DFT results

compound  space group  system  observed  theory  remark  result
Cu2MnSiSe4  I-42m, no. 121  +1.6% isotropic strain within the (001) plane  -  M06-SX  -  net magnetic moment μ 0.62 μB/atom
ordered Mg0.5Hg0.5O  C2/c, no. 15  -  -  AM05  -  computed lowest direct bandgap 2.266 eV
zinc-blende ZnTe  -  +1.5% isotropic strain within the (111) plane  unstrained ZnTe (zinc blende, F-43m): highest zone-centre phonon 177 cm⁻¹ (single crystal, 300 K, off-resonance Raman)  PBEsol  without LO-TO splitting  highest optical phonon frequency at Γ 178 cm-1
RbSnP  R3m, no. 160  -  -  WC  -  computed E_g 0.78 eV
ordered Cd0.25Zn0.75Se0.75Te0.25  R3m, no. 160  -  -  PET-MAD-S 1.6 (machine-learned potential)  -  bulk modulus K 53 GPa
YAgSSe  Cmm2, no. 35  -  -  PBEsol  doubtful  total (electronic + ionic) dielectric constant 18.4
C40 MoSi2  -  +1.2% isotropic strain within the (10-10) plane  unstrained MoSi2 (I4/mmm): volume 13.42 Å³/atom (diffraction)  HSE06  -  volume 13.4 Å^3/atom
CaAgInSe3  Cm, no. 8  -  -  optB86b-vdW  doubtful: it includes the strain energy of another functional's geometry  E_f -0.79 eV per atom
Cd4SnTe5  R-3m, no. 166  -  -  r2SCAN  -  E_f -0.39 eV per atom
Mg2CuGaTe4  I-42m, no. 121  -  -  BEEF-vdW  -  E_f -0.56 eV per atom
RbCsAgAu3P2  Cm, no. 8  -  -  r2SCAN  doubtful  average ε_∞ 7.810; orientationally averaged refractive index in the long-wavelength limit 2.795
YSn  Cmcm, no. 63  -  -  SevenNet-0 (machine-learned potential)  without LO-TO splitting  highest optical phonon frequency at Γ 134 cm-1
half-Heusler MnCoTe  -  -  -  rMS-RPBEl  -  average DOS within approximately ±0.2 eV of the Fermi level 0.422 states/eV per atom; average v_F 4.637 10⁵ m/s; spin polarisation near the Fermi level 99.40 %; largest single-site spin moment (m_max) 3.732 μB
MgZrIrAl  F-43m  -  -  PBEsol  -  total (electronic + ionic) dielectric constant 37.4
Cu2CoBr4  I-42m, no. 121  -  -  HSE06  -  net magnetic moment μ 0.43 μB/atom
AuCu  Pmmn, no. 59  -  AuCu (P4/mmm): volume 14.39 Å³/atom (diffraction)  PET-OMAD-S (machine-learned potential)  -  volume 14.3 Å^3/atom
CaGa6  P4/mmm, no. 123  -  -  r²SCAN+SOC  -  volume 19.8 Å^3/atom
ordered Mo0.25W0.75  Immm, no. 71  cell parameters taken from TaW3  -  PBEsol+DMFT  -  computed E_g 0.00 eV
La2AuSi  Pmmm, no. 47  -  -  WC  -  average DOS within approximately ±0.2 eV of the Fermi level 0.729 states/eV per atom; average v_F 3.574 10⁵ m/s
ordered Ba0.5Ca0.5Au  P4/mmm, no. 123  -  -  AM05  -  volume 26.6 Å^3/atom
SrSn3O4  P-62c, no. 190  cell parameters taken from BaSn3O4  -  PBEsol+D3(BJ)  -  computed lowest direct bandgap 1.839 eV
Hf2N  Pnnm, no. 58  -  -  r2SCAN  -  lowest Γ-point phonon frequency excluding acoustic modes (imaginary reported as negative) 69.36 cm-1
ordered BaZr0.5Ti0.5N2  P4mm, no. 99  +2.4% (001) biaxial strain, out-of-plane dimension fixed  -  PBEsol  -  elastic strain energy 16.48 meV/atom; mean in-plane stress (negative in compression) 6.450 GPa
NbMoPd  P4/nmm, no. 129  +2% (001) biaxial strain, out-of-plane dimension fixed  -  TM  -  average DOS within approximately ±0.2 eV of the Fermi level 0.704 states/eV per atom; elastic strain energy 18.66 meV/atom; mean in-plane stress (negative in compression) 9.439 GPa